Compound	Space group	System	experiment	Theory	Remark	Result
Al₄SbAs₃	Pmm2, #25	-	-	PET-OMat-S (machine-learned potential)	-	Hill-averaged shear modulus GH 36.52 GPa; modulus of elasticity (Hill average) 91.58 GPa; isotropic Poisson ratio (VRH) 0.254; theoretical Vickers hardness (Hv, empirical model) 5.514 GPa; longitudinal wave speed cL in a polycrystal 5.427 km/s; S-wave velocity of the polycrystalline material 3.117 km/s
Ge₄SSe₂Te	Pm, #6	Pm chemical order, 44% hetero-pairs	-	DFT-PBE	doubtful: it includes the strain energy of another functional's geometry	E − E(Pm order, 22% unlike pairs) 2.115 meV per atom
B1 LiCl	-	biaxially strained by +2% in the (001) plane, cell otherwise fixed	unstrained LiCl (NaCl type, Fm-3m): static permittivity = 11.05	DFT-PBEsol	-	total (electronic + ionic) dielectric constant 14.5
Fe₂As	P4/nmm, #129	ferromagnetic configuration	-	DFT-PBE	-	net magnetization 1.06 μB per atom
SnBaO₃	I4/m, #87	-	SnBaO3 (Pm-3m): volume = 13.87 Å³/atom (diffraction)	CHGNet 0.3.0 (machine-learned potential)	-	atomic volume 17.9 A^3/atom
AlN	P6₃/mmc, #194	-	AlN (2H, P63mc): band gap = 6.2 eV (direct)	BLYP	-	calculated energy gap 4.58 eV
PdNiZn2	P4/mmm	-	-	SevenNet-0 (machine-learned potential)	-	atomic volume 13.4 A^3/atom
VLaAs₂Cl₂	Pm, #6	-	-	PBE+D3(BJ)	doubtful	directionally averaged hole effective mass (harmonic mean) 1.114 mₑ
TlGaIn₂Te₆	P6̄m2, #187	cell parameters taken from In₂GaFeTe₆	-	DFT-PBEsol	-	mean nearest-neighbor separation 2.741 Å; mean bond length between the Tl site and its 5 nearest neighbours 2.745 Å
Zr2Ti2Si3Ge	Pm	-	-	PET-OMat-S (machine-learned potential)	-	lowest zone-centre optic mode frequency (negative when imaginary) 134.8 cm⁻¹
Co₉V₂Ti	R3m, #160	-	-	DFT-PBE	-	heat of formation -0.19 eV/atom
Pb2RuSnO6	P4/mmm	-	-	MACE-MPA-0 (machine-learned potential)	-	atomic volume 13.4 A^3/atom
NiPbCl₄	C2/m, #12	biaxial ε∥ = -3%, (100) plane	-	rev-vdW-DF2	-	d_max from Ni to its first coordination shell 2.426 Å; out-of-plane strain ε⊥ for the (100) orientation 3.495 %
PtHfS₂Te₂	-	two-dimensional structure, uniaxially strained in-plane by +1%, normal to a shortest lattice vector	-	DFT-PBEsol	doubtful	workfunction 4.52 eV
14H-SiC	-	biaxial ε∥ = -3%, (101̄0) plane	unstrained SiC (P3m1): volume = 10.35 Å³/atom (diffraction)	MACE-MPA-0 (machine-learned potential)	-	atomic volume 10.1 A^3/atom
Al₃LuO₆	R3, #146	-	-	DFT-PBEsol	doubtful	directionally averaged hole effective mass (harmonic mean) 2.198 mₑ
BN	P6̄m2, #187	biaxial ε∥ = +2%, (0001) plane	BN (hexagonal (h-BN), P63/mmc): smallest direct gap = 6.45 eV (film, doped, 300 K, photocurrent excitation spectroscopy)	GFN1-xTB (tight binding)	-	calculated minimum direct energy gap 3.815 eV
SrBaDySbO6	F-43m	-	-	DFT-PBE	-	atomic volume 15.2 A^3/atom
ε-FeSi	-	biaxial ε∥ = +1%, (111) plane	-	DFT-PBE	-	atomic volume 11.1 A^3/atom
YSc₃BN₅	R3m, #160	-	-	DFT-PBE	-	mean density of states in a window of roughly ±0.2 eV centred on EF 0.015 states/eV per atom
SnTi₃S₈	P4̄m2, #115	5 GPa	-	SevenNet-0 (machine-learned potential)	-	atomic volume 17.9 A^3/atom
ZnCdSe₂	P6₃mc, #186	biaxial ε∥ = +1.5%, (0001) plane	-	DFT-PBEsol	-	out-of-plane strain ε⊥ for the (0001) orientation -1.103 %
YSbTe₄	P6̄m2, #187	-	-	DFT (LDA)	doubtful: it includes the strain energy of another functional's geometry	heat of formation -0.42 eV/atom
Ca2ZrMnBi4	P-4m2	-	-	DFT-PBE	-	mean density of states in a window of roughly ±0.2 eV centred on EF 0.535 states/eV per atom; near-EF spin polarization -55.98 %; largest on-site spin moment 3.571 μB